DFT results

Sr2Mg2Au2SiGe3 (No. 5) / r2SCAN / average volume per atom: 21.4 Å³ per atom
Al5P2AsN2 (I-4m2) / PBEsol / average volume per atom: 16.0 Å³ per atom
Ni2AuCd (No. 123), uniaxially strained by +0.5% along [100] / PET-MAD-S 1.6 (machine-learned potential) / average volume per atom: 14.2 Å³ per atom
NaNCO (No. 160), at a pressure of 2.5 GPa / LDA / average volume per atom: 12.1 Å³ per atom [observed: NaNCO (R3m) at ambient pressure: volume = 13.93 Å³/atom (diffraction)]
germanium tetrafluoride (No. 217) / PET-OMat-S+D3(BJ) (machine-learned potential) / average volume per atom: 16.6 Å³ per atom [observed: volume = 16.50 Å³/atom (diffraction)]
Al2In2N2PAs (No. 25) / MACE-MPA-0 (machine-learned potential) (remark: doubtful: it relaxed to a cell whose proportions differ from the given one's by over 8%) / average volume per atom: 17.6 Å³ per atom
LaMo2Si2C (No. 123) / HSE12s / average volume per atom: 16.1 Å³ per atom
In2Te (No. 12), under biaxial strain of -4.5% in the (001) plane / r2SCAN / average volume per atom: 30.9 Å³ per atom
Ge3H12GaN (R3m) / HSE06+D3 / average volume per atom: 12.9 Å³ per atom
TaNbW3 (I4mm) / PBEsol / average volume per atom: 16.3 Å³ per atom
SrAlF6 (No. 225) / OFR2 / average volume per atom: 18.4 Å³ per atom
NbW2S4Te2 (No. 8) / r2SCAN+rVV10 / average volume per atom: 21.0 Å³ per atom
Mg3Hg5S5Te3 (No. 156) / PET-OMat-S (machine-learned potential) / average volume per atom: 29.1 Å³ per atom
Tl3TeI (C2/m) / rVV10 / average volume per atom: 38.9 Å³ per atom
Zr2Co2Au (No. 71) / PBEsol / average volume per atom: 15.9 Å³ per atom
SnGeSi6 (No. 160) / r2SCAN / average volume per atom: 22.0 Å³ per atom
Ti2CGe (No. 160) / r2SCAN / average volume per atom: 13.3 Å³ per atom
Ba2Mg2Sb2O (No. 194) / r2SCAN / average volume per atom: 28.7 Å³ per atom
CdSb2S4 (No. 12) / HSE06+D3(BJ) / average volume per atom: 23.2 Å³ per atom
HfRuN (No. 129) / OFR2 / average volume per atom: 12.4 Å³ per atom
In4GaAs3Sb2 (No. 160) / r2SCAN+rVV10 / average volume per atom: 29.6 Å³ per atom
InSbCl6 (No. 149) / vdW-DF-cx / average volume per atom: 28.5 Å³ per atom
Ag2HgSnSe4 (I-42m) / PET-OMAD-S+D3(BJ) (machine-learned potential) / average volume per atom: 26.4 Å³ per atom [observed: Ag2HgSnSe4 (Pmn21): volume = 27.13 Å³/atom (diffraction)]
BF2 (No. 14), at a pressure of 2 GPa / PET-OMAD-S+D3(BJ) (machine-learned potential) (remark: doubtful: it relaxed to a cell whose proportions differ from the given one's by over 8%) / average volume per atom: 11.7 Å³ per atom [observed: BF2 (P21/c) at ambient pressure: volume = 14.07 Å³/atom (diffraction)]
hexagonal diamond silicon / Tersoff (force field) / average volume per atom: 20.0 Å³ per atom [observed: Si (Fd-3m): volume = 20.02 Å³/atom (diffraction)]
TiZr3SSe7 (No. 156), under biaxial strain of +0.5% in the (0001) plane / LDA / average volume per atom: 22.6 Å³ per atom
ZnCuAl (No. 40) / r2SCAN+SOC / average volume per atom: 13.4 Å³ per atom
LaAgNiZn (No. 160) / r2SCAN / average volume per atom: 20.3 Å³ per atom
D022 VNi3, uniaxially strained by +1.6% along [001] / CHGNet 0.3.0 (machine-learned potential) / average volume per atom: 11.2 Å³ per atom [observed: unstrained VNi3 (I4/mmm): volume = 11.31 Å³/atom (diffraction)]
Ti2WPd3Ge3 (No. 38) / r2SCAN / average volume per atom: 15.4 Å³ per atom
CsIF6 (R-3) / PBEsol / average volume per atom: 19.6 Å³ per atom
boron triiodide (No. 176) / vdW-DF-C09 / average volume per atom: 36.2 Å³ per atom [observed: volume = 38.48 Å³/atom (diffraction)]